DFT results

1. orthorhombic barium magnesium fluoride (No. 36), (0 1 0) face, 21.9 Å film: hybrid DFT (HSE06) calculated Eg (direct) 8.599 eV [measured: bulk BaMgF4 (Cmc21): optical gap 9.5 eV (absorption onset from transmission and excitation spectra)]
2. tetragonal Al5Co4Ir (No. 123): DFT (PBEsol) elastic constant C33 342.4 GPa, elastic constant C44 145.9 GPa, VRH Poisson's ratio 0.252, isotropic aggregate VP 6.766 km/s, vt (polycrystal) 3.894 km/s, θD from the mean sound velocity 566.9 K
3. reidite (ZrSiO4) (I41/a), Au substituting for Zr, 12.5% Au: hybrid DFT (HSE06) calculated widest gap in the density of states around EF 3.038 eV, calculated energy separation between the highest filled and lowest empty states 1.437 eV, net spin magnetic moment per cell 1 Bohr magnetons, maximum spin magnetic moment on a single atom 0.416 Bohr magnetons [measured: undoped ZrSiO4 (body-centred tetragonal, I41/amd): band gap 6.5 eV (approximate)]
4. monoclinic AgGeSeS2 (No. 12), 2D sheet, 1 layer: r2SCAN+D3(BJ) D(E) averaged from about 0.2 eV below to about 0.2 eV above EF 0.586 states/eV per atom
5. orthorhombic PtIr5W2 (No. 38), rhodium-on-iridium substitution (Rh_Ir) (site 2 of 3), 1 in 20: r2SCAN+SOC D(E) averaged from about 0.4 eV below to about 0.4 eV above EF 0.656 states/eV per atom
6. orthorhombic BiY4Te3 (No. 65): rMS-RPBEl D(E) averaged from about 0.4 eV below to about 0.4 eV above EF 0.518 states/eV per atom
7. tetragonal Pd2Te (No. 139), (0 0 1) face, 4.1 Å film: DFT (r2SCAN) work function Φ 4.22 eV
8. tetragonal ScLa2Te2S2 (No. 139), (1 0 0) face, 4.8 Å film: DFT (LDA) work function Φ 3.78 eV
9. tetragonal Ru5Ti4Ge (No. 123): hybrid DFT (HSE06) (remark: doubtful: it includes the strain energy of another functional's geometry) ΔHf -0.92 eV per atom
10. monoclinic GaAl3HgSb4Te (No. 6): DFT (r2SCAN) ΔHf -0.24 eV per atom
11. B20 AlPt, vanadium-on-aluminum substitution, 1 in 32: r2SCAN+D3(BJ) D(E) averaged from about 0.4 eV below to about 0.4 eV above EF 0.176 states/eV per atom
12. hexagonal SnPtMg2 (No. 194): AM05 lowest Γ-point phonon frequency excluding acoustic modes (imaginary reported as negative) 54.42 cm-1